copper aluminum dioxide (P4/mmm, tetragonal) / DFT (PBEsol) / density of electronic states g(E) within roughly 0.2 eV on either side of the Fermi level: 0.274 states/eV per atom / avg. Fermi velocity v_F: 1.802 10⁵ m/s
Ge₃MoSi₃W₂ (I4mm, tetragonal) / DFT (PBEsol) / density of electronic states g(E) within roughly 0.2 eV on either side of the Fermi level: 0.175 states/eV per atom
ytterbium (P6₃/mmc, hexagonal) / DFT (PBEsol) (remark: doubtful) / density of electronic states g(E) within roughly 0.2 eV on either side of the Fermi level: 2.846 states/eV per atom
MgAgAs-type ErNiSb, biaxially strained by -0.75% in the (001) plane / DFT (PBEsol) (remark: doubtful) / density of electronic states g(E) within roughly 0.2 eV on either side of the Fermi level: 2.614 states/eV per atom / E_strain: 1.474 meV per atom
CrHfN₄Ti₂ (P2/m, monoclinic) / DFT (LDA) / density of electronic states g(E) within roughly 0.2 eV on either side of the Fermi level: 0.432 states/eV per atom / DOS spin polarization near E_F: -12.54 % / maximum atom-resolved spin moment: 1.305 Bohr magnetons
W3CrN4 (P3m1), on the lattice of W3MoN4 / DFT (PBE) (remark: doubtful) / density of electronic states g(E) within roughly 0.2 eV on either side of the Fermi level: 0.571 states/eV per atom / maximum atom-resolved spin moment: 1.880 Bohr magnetons
Ca₂CdH₆ (I4/mmm, tetragonal), fixed Ca₂HgH₆ cell / DFT (PBEsol) / density of electronic states g(E) within roughly 0.2 eV on either side of the Fermi level: 0.022 states/eV per atom
AlW3 (Fm-3m) / DFT (PBE) / density of electronic states g(E) within roughly 0.2 eV on either side of the Fermi level: 0.842 states/eV per atom / avg. Fermi velocity v_F: 4.521 10⁵ m/s
WNb5 (P2/m) / DFT (PBEsol) / density of electronic states g(E) within roughly 0.2 eV on either side of the Fermi level: 1.207 states/eV per atom
β′-AgZn, biaxially strained by -1% in the (001) plane / DFT (PBE) / density of electronic states g(E) within roughly 0.2 eV on either side of the Fermi level: 0.249 states/eV per atom / avg. Fermi velocity v_F: 14.04 10⁵ m/s / E_strain: 1.151 meV per atom / ⟨σ_∥⟩ (tension positive): -1.028 GPa
O₆Sr₂TaV (P4/mmm, tetragonal) / LAK / density of electronic states g(E) within roughly 0.2 eV on either side of the Fermi level: 0.113 states/eV per atom / DOS spin polarization near E_F: 100 % / maximum atom-resolved spin moment: 1.794 Bohr magnetons
Au3Cu (Pm-3m), +1.5% biaxial strain in the (001) plane, other dimensions held / DFT (PBEsol) (remark: doubtful) / density of electronic states g(E) within roughly 0.2 eV on either side of the Fermi level: 0.274 states/eV per atom
MnNi₂Pt (R-3m, rhombohedral) / DFT (PBE) (remark: not the ground state) / density of electronic states g(E) within roughly 0.2 eV on either side of the Fermi level: 1.410 states/eV per atom / avg. Fermi velocity v_F: 2.482 10⁵ m/s / DOS spin polarization near E_F: -4.76 % / maximum atom-resolved spin moment: 2.835 Bohr magnetons
CoMnPdPt (P4mm, tetragonal) / DFT (r2SCAN) (remark: not the ground state) / density of electronic states g(E) within roughly 0.2 eV on either side of the Fermi level: 0.647 states/eV per atom / avg. Fermi velocity v_F: 3.757 10⁵ m/s / DOS spin polarization near E_F: -56.02 % / maximum atom-resolved spin moment: 3.974 Bohr magnetons
hcp Co (P63/mmc), +1.2% biaxial strain in the (0001) plane / DFT (LDA) / density of electronic states g(E) within roughly 0.2 eV on either side of the Fermi level: 0.915 states/eV per atom / DOS spin polarization near E_F: -50.66 % / maximum atom-resolved spin moment: 1.577 Bohr magnetons; vs observed: unstrained Co (P63/mmc): ordered moment 1.71 μB (powder, for Co)
GeNbSiW (Pmm2, orthorhombic) / DFT (PBEsol) / density of electronic states g(E) within roughly 0.2 eV on either side of the Fermi level: 0.508 states/eV per atom
Al₂B₃N₅ (R3m, rhombohedral), fixed Sb₂B₃N₅ cell / DFT (PBEsol) / density of electronic states g(E) within roughly 0.2 eV on either side of the Fermi level: 0.233 states/eV per atom
AlNaTe₂ (Amm2, orthorhombic) / PBE+D3(BJ) / density of electronic states g(E) within roughly 0.2 eV on either side of the Fermi level: 0.394 states/eV per atom / avg. Fermi velocity v_F: 6.333 10⁵ m/s
A15 GaMo₃ (Pm-3n, cubic) / WC / density of electronic states g(E) within roughly 0.2 eV on either side of the Fermi level: 0.449 states/eV per atom
AgAuCd₆ (R-3m, rhombohedral), fixed AuAgIn₆ cell / DFT (PBE) / density of electronic states g(E) within roughly 0.2 eV on either side of the Fermi level: 0.380 states/eV per atom
C₂N₃V₂W₃ (Pm, monoclinic), +3% (001) biaxial strain, out-of-plane dimension fixed / DFT (r2SCAN) / density of electronic states g(E) within roughly 0.2 eV on either side of the Fermi level: 0.211 states/eV per atom
rutile-type iridium(IV) oxide, ε_[001] = -1.5%, uniaxial / revTPSS / density of electronic states g(E) within roughly 0.2 eV on either side of the Fermi level: 0.468 states/eV per atom
CHf₂Si (Pmmn, orthorhombic) / DFT (r2SCAN) / density of electronic states g(E) within roughly 0.2 eV on either side of the Fermi level: 0.213 states/eV per atom
InGaNSb (Pmm2) / r²SCAN+D3(BJ) / density of electronic states g(E) within roughly 0.2 eV on either side of the Fermi level: 0.269 states/eV per atom / avg. Fermi velocity v_F: 7.984 10⁵ m/s
ordered Al₀.₂₅In₀.₇₅ (Pm-3m, cubic) / RPBE (remark: doubtful) / density of electronic states g(E) within roughly 0.2 eV on either side of the Fermi level: 0.509 states/eV per atom / avg. Fermi velocity v_F: 11.90 10⁵ m/s
As₃CuMg₄ (P-6m2, hexagonal) / DFT (LDA) / density of electronic states g(E) within roughly 0.2 eV on either side of the Fermi level: 0.187 states/eV per atom
BiGa₂I (P-6m2, hexagonal) / r²SCAN+rVV10 / density of electronic states g(E) within roughly 0.2 eV on either side of the Fermi level: 0.234 states/eV per atom
InTe₂ (P-3m1, trigonal), biaxially strained by -2% in the (001) plane / DFT (r2SCAN) / density of electronic states g(E) within roughly 0.2 eV on either side of the Fermi level: 0.566 states/eV per atom
copper monoxide (P4₂/mmc, tetragonal), +2.4% (001) biaxial strain, out-of-plane dimension fixed / WC / density of electronic states g(E) within roughly 0.2 eV on either side of the Fermi level: 0.535 states/eV per atom / avg. Fermi velocity v_F: 3.103 10⁵ m/s / E_strain: 10.99 meV per atom / ⟨σ_∥⟩ (tension positive): 6.495 GPa
C₂Hf₄N₃Ta (R-3m, rhombohedral), biaxially strained by +2.4% in the (0001) plane / DFT (LDA) / density of electronic states g(E) within roughly 0.2 eV on either side of the Fermi level: 0.281 states/eV per atom / E_strain: 21.20 meV per atom / ⟨σ_∥⟩ (tension positive): 12.53 GPa
NaCl-type argentous fluoride / DFT (LDA) (remark: doubtful) / density of electronic states g(E) within roughly 0.2 eV on either side of the Fermi level: 0.259 states/eV per atom
Si₂TaZr (P2₁/m, monoclinic), ε_[001] = -2.4%, uniaxial / DFT (PBEsol) / density of electronic states g(E) within roughly 0.2 eV on either side of the Fermi level: 0.456 states/eV per atom / E_strain: 5.811 meV per atom / uniaxial stress (tension positive): -4.875 GPa